Simulation summary

rhombohedral cesium iodate [R3m], Si_I, -1.6% equibiaxial strain parallel to (0001), Si doping level 25%
functional: hybrid DFT (HSE06)
theoretical largest energy gap near the Fermi level: 4.279 eV
theoretical energy gap between occupied and unoccupied states: 0.099 eV
total spin magnetic moment of the cell: 0.999 μ_B
maximum atom-resolved spin moment: 0.257 μ_B
measured: undoped CsIO3 (R3m): band gap = 4.2 eV (powder)